- trigonal SnGe13Si2 (space group #156), neutral H interstitial, 64-atom supercell, referenced to the pure elements: DFT (PBE) E_form 1.19 eV
- 1T-nickel ditelluride (space group #164), neutral Ni interstitial, 27-atom supercell, Ni-rich conditions: revPBE (remark: doubtful: it includes the strain energy of another functional's geometry) E_form 0.63 eV
- Pt (space group Fm-3m), neutral Pt vacancy, 27-atom cell, from the pure elements: DFT (LDA) (remark: doubtful: it includes the strain energy of another functional's geometry) E_form 1.31 eV; vs measured: Pt (Fm-3m): vacancy formation energy = 1.35 eV (by positron annihilation)
- Li2SnWO6 (space group R3), neutral W vacancy, 40-atom cell, from the pure elements: DFT (PBEsol) (remark: doubtful) E_form 18.42 eV
- Ca6BiSiN2 (space group Fm-3m), neutral Ca vacancy, 40-atom cell, from the pure elements: rev-vdW-DF2 (remark: doubtful: it includes the strain energy of another functional's geometry) E_form 3.97 eV
- AlGa3PAs2Sb (space group P1), neutral P vacancy, 32-atom cell, from the pure elements: PET-OMat-S (machine-learned potential) E_form 3.08 eV
- rhombohedral ZnSnSe2 (space group #160), neutral Sn interstitial, 28-atom supercell, referenced to the pure elements: DFT (LDA) (remark: doubtful: it includes the strain energy of another functional's geometry) E_form 0.50 eV
- orthorhombic Sn2GeSi5 (space group #35), neutral Ge-on-Sn antisite, 32-atom supercell, referenced to the pure elements: DFT (LDA) (remark: doubtful: it includes the strain energy of another functional's geometry) E_form -0.08 eV
- InGaAl2N4 (space group P-42m), neutral F interstitial, 32-atom cell, from the pure elements: DFT (PBEsol) (remark: doubtful: it includes the strain energy of another functional's geometry) E_form 0.23 eV
- orthorhombic Al2GaP2As (space group #44), neutral As-on-P antisite, 30-atom supercell, referenced to the pure elements: DFT (PBE) (remark: doubtful: it includes the strain energy of another functional's geometry) E_form 0.37 eV
- rhombohedral SnGeSi8 (space group #160), neutral vacancy on the Si sublattice (site 8 of 8), 30-atom supercell, referenced to the pure elements: DFT (PBE) (remark: doubtful) E_form 2.64 eV
- monoclinic Al2Sc3N5 (space group #12), neutral Al-on-Sc antisite (site 1 of 2), 30-atom supercell, referenced to the pure elements: PBE+D2 (remark: doubtful: it includes the strain energy of another functional's geometry) E_form 1.44 eV
- tetragonal Zn4MgO5 (space group #82), neutral vacancy on the Zn sublattice, 30-atom supercell, referenced to the pure elements: DFT (PBEsol) E_form 5.76 eV
- InGaTe2 (space group Pm), neutral Ga vacancy (site 3 of 3), 24-atom cell, from the pure elements: rev-vdW-DF2 (remark: doubtful: it includes the strain energy of another functional's geometry) E_form -0.10 eV
- TiHfTe4, neutral vacancy on the Hf sublattice in a sheet, 36-atom supercell, referenced to the pure elements: r2SCAN+D3(BJ) (remark: doubtful: it includes the strain energy of another functional's geometry) E_form 4.36 eV
- monoclinic HgMgI4 (space group #11), neutral vacancy on the Mg sublattice, 24-atom supercell, referenced to the pure elements: PET-OMat-S+D3(BJ) (machine-learned potential) E_form 3.96 eV